orthorhombic KNbO3 was studied in AM05, where its atomic volume equals 12.9 Å³ per atom. When it is measured, the volume is 12.94 Å³/atom (diffraction).